DFT results

[SevenNet-l3i5 (machine-learned potential)] GaLa₂O₆Sc [Fm-3m]: K0 = 164 GPa
[PET-MAD-S 1.6 (machine-learned potential)] ZrSiO4 [Cmmm]: K0 = 251 GPa [experimental value: ZrSiO4 (zircon, tetragonal, I41/amd): bulk modulus 227 GPa (single crystal, high-pressure single-crystal XRD)]
[GGA-PBE] K2RuMoO6 [P4/mmm]: K0 = 171 GPa
[PET-MAD-S 1.6 (machine-learned potential)] Cl₃Mg₂PSn [P4/mmm]: K0 = 51 GPa
[MACE-MPA-0 (machine-learned potential)] La₂O₅STi₂ [P4/mmm]: K0 = 142 GPa
[RPBE] Cl₃CsPb [Pm-3m], same cell size and shape as CsPbBr₃: K0 = 9 GPa [experimental value: Cl3CsPb (orthorhombic perovskite, Pnma): bulk modulus 19 GPa (300 K, high-pressure synchrotron powder XRD)]
[vdW-DF-C09] InSnSr [P6₃/mmc]: K0 = 37 GPa
[MACE-MPA-0+D3(BJ) (machine-learned potential)] BaLi₂O₇Ta₂ [I4/mmm]: K0 = 112 GPa
[GGA-PBEsol] CPbSc₃ [Pm-3m]: K0 = 105 GPa
[PET-OMAD-S (machine-learned potential)] CCu₃S [Pmmm]: K0 = 116 GPa
[PBE+D3(BJ)] ZrS2 [P-3m1]: K0 = 39 GPa [experimental value: bulk modulus 32.7 GPa (powder, synchrotron XRD without pressure medium)]
[SevenNet-l3i5+D3(BJ) (machine-learned potential)] Cl₂LuO₂Sc [P4mm] (remark: doubtful: it relaxed to a cell whose proportions differ from the given one's by over 8%): K0 = 72 GPa
[PET-OMat-S (machine-learned potential)] ordered Hf₀.₅Zr₁.₅Cu [P2/m]: K0 = 105 GPa
[PET-MAD-S 1.6 (machine-learned potential)] GeMgN₂ [R-3m]: K0 = 208 GPa
[Tersoff (force field)] GeSi₁₁ [Cm]: K0 = 96 GPa
[PBE+D3(BJ)] Sb₂Te₃ [R-3m]: K0 = 40 GPa [experimental value: bulk modulus 36.1 GPa (alpha, rhombohedral, powder, equation of state from earlier experiments)]